Simulation summary

KNaMnCl6 (space group P312) by PBEsol => formation energy -1.37 eV per atom
Ag2ZnSiO4 (space group Pc), (001) biaxial strain, ε = +1.6% by PBEsol => atomic volume 12.9 A^3/atom; vs observed: unstrained Ag2ZnSiO4 (Pc): volume = 12.98 Å³/atom (diffraction)
VSi (vanadium silicide) (space group P2_13) by r²SCAN => average DOS within approximately ±0.2 eV of the Fermi level 0.447 states/eV per atom, Voigt–Reuss–Hill shear modulus 85.46 GPa, Hill-averaged Young's modulus 222.9 GPa, elastic stiffness constant C11 317.0 GPa, elastic stiffness constant C12 126.4 GPa, elastic stiffness constant C44 79.47 GPa
V-Ir-Mn compound V2Ir5Mn (space group Amm2), using the Ta2Ir5Mn cell parameters by vdW-DF-cx => average DOS within approximately ±0.2 eV of the Fermi level 0.757 states/eV per atom, spin polarisation in the vicinity of the Fermi level -24.11 %, maximum local spin moment 2.818 μ_B
BeHg3S4 (beryllium mercury sulfide) (space group P-43m), pressurized to 0.5 GPa by rSCAN => calculated bandgap energy 0.73 eV
HgAl2Po4 (space group I-4), biaxially strained by +3% in the (001) plane, cell otherwise fixed by PBEsol => calculated bandgap energy 0.20 eV
V2InN (vanadium indium nitride) (space group R3m) by PBEsol => atomic volume 12.7 A^3/atom
CrRu5Si4 (chromium ruthenium silicide) (space group P4/mmm) by r²SCAN+SOC (remark: not the ground state) => calculated bandgap energy 0.00 eV
Hf-Fe compound HfFe2 (space group Fd-3m), using the HfMo2 cell parameters by WC => magnetic moment per atom 1.25 μB per atom; vs observed: unstrained HfFe2 (MgCu2 type, Fd-3m): saturation moment per atom = 0.973 μB
Pd10InHgSe2 (palladium indium mercury selenide) (space group I4/mmm), (001) biaxial strain, ε = -1% by OFR2 => average DOS within approximately ±0.4 eV of the Fermi level 0.367 states/eV per atom
Pb4PtSe2Te3 (space group I4mm) by r²SCAN+rVV10 => atomic volume 29.1 A^3/atom
AgH4WNS4 (space group I-4) by LDA => calculated direct band gap 1.862 eV
PbCdSnS3 (lead cadmium tin sulfide) (space group P3m1) by r²SCAN => calculated bandgap energy 0.66 eV
CdHg3STe3 (space group Amm2), using the MgHg3STe3 cell parameters by r²SCAN => average distance from each atom to its closest neighbor 2.696 Å, mean distance d_avg of the 4 nearest atoms from the Cd site 2.781 Å
Ba2SrO3 (space group C2/m), C2 order by PBEsol (remark: doubtful) => electron effective mass m* 0.50 m₀
Fe2Ga2O5 (iron gallium oxide) (space group P-3m1), opposite spins on successive (11-20) layers by HSE06 (remark: doubtful: it includes the strain energy of another functional's geometry) => energy difference E − E(FM start) 44.38 meV per Fe atom